## orthorhombic SbSeBr in Pnma, neutral V(Sb) defect, 24-atom cell
PBE+D3 results
remark: doubtful
net spin moment of the cell: 0.333 μB
largest spin moment on one atom: 0.130 μB

## double perovskite Cs2NaScF6
PBEsol results
formation energy: -3.34 eV/atom

## InGaSSe in Cm
PET-OMAD-S+D3(BJ) (machine-learned potential) results
lowest optical phonon at the zone centre (negative if imaginary): 45.28 cm⁻¹

## rhombohedral KTiS2 in R-3m, (11-20) surface plane, 5.5 Å film
PBEsol results
density of states within about 0.2 eV of the Fermi level: 0.486 states/eV per atom
spin polarisation near the Fermi level: 9.37 %
largest spin moment on one atom: 0.288 μB

## cubic Sr2MgReO6 in Fm-3m
r²SCAN results
remark: doubtful
density of states within about 0.4 eV of the Fermi level: 0.281 states/eV per atom
spin polarisation near the Fermi level: 91.07 %

## orthorhombic HfTiGe2Si2 in F222, (110) surface plane, 6.5 Å film
PBEsol results
mean distance to the nearest neighbour: 2.504 Å
distance between the film's outermost nuclei: 6.089 Å
shortest distance between two atoms: 2.424 Å

## Sn3GeO4, 2D sheet
PBEsol results
electron effective mass: 0.84 m_e

## β-ZrSi in Cmcm, (010) surface, 14.8 Å film
PBEsol results
surface energy: 2.25 J/m2

## Janus PtSSe, 2D sheet, 1 layer
PBE+D3(BJ) results
remark: doubtful
ionization potential: 5.60 eV

## trigonal WMoN2 in P-3m1, (10-10) surface plane, 9.8 Å film
PBE+rVV10L results
density of states within about 0.2 eV of the Fermi level: 0.454 states/eV per atom

## trigonal In2AlAs2Sb in P3m1
PET-MAD-S 1.6+D3(BJ) (machine-learned potential) results
formation energy: -0.33 eV/atom

## rhombohedral SrCaSTe in R3m, (11-20) surface plane, 8.8 Å film
PBE+D3(BJ) results
remark: doubtful: it includes the strain energy of another functional's geometry
surface energy: 0.82 J/m2

## C54-TiSi2, (001) surface plane, 4.3 Å film
r²SCAN results
work function: 3.87 eV
experimental value: TiSi2 (Fddd): work function 3.95 eV

## trigonal AlIn2Ga3As6 in P31m, (10-10) surface plane, 6.1 Å film
RPBE results
electron affinity: 4.06 eV

## hexagonal WMoSe4 in P-6m2, neutral Li(i) defect, 24-atom cell, from the pure elements
PET-OMat-S (machine-learned potential) results
remark: doubtful: it includes the strain energy of another functional's geometry
formation energy: -0.63 eV

## MgGeO3 in C2/m, (100) surface, 12.4 Å film
PBE results
remark: doubtful: it includes the strain energy of another functional's geometry
surface energy: 0.21 J/m2

## cubic InGa3Sb4 in P-43m
LDA results
volume: 29.3 Å³/atom

## B2 CoFe in Pm-3m, Ru substituting for Co, 25% Ru
PBE results
density of states within about 0.4 eV of the Fermi level: 0.760 states/eV per atom
spin polarisation near the Fermi level: -34.46 %
net spin moment of the cell: 17.6 μB
largest spin moment on one atom: 2.841 μB

## tetragonal Fe3CoPdNi in P4mm
PBEsol results
density of states within about 0.4 eV of the Fermi level: 0.947 states/eV per atom
spin polarisation near the Fermi level: -56.62 %
largest spin moment on one atom: 2.880 μB

## monoclinic CdSn2O3 in C2/m, (100) surface plane, 9.1 Å film
PBE0@PBE results
calculated band gap: 3.04 eV

## Ga3PAs2 in P3m1
WC results
calculated widest gap near the Fermi level: 0.635 eV
calculated gap between filled and empty levels: 0.635 eV

## cubic NaBiSe2 in Fd-3m, (001) surface plane, 15.1 Å film
PBEsol results
ionization potential: 4.92 eV

## CaAl2Si2 in P-3m1
PBEsol results
lattice constant a: 4.133 Å
lattice constant c: 6.999 Å
experimental value: a = 4.137, c = 7.131 Å (trigonal CaAl2Si2-type, 298 K, single crystal X-ray diffraction)

## triclinic Mg5ZnAl4N8 in P1
PBE+D3 results
calculated band gap: 2.51 eV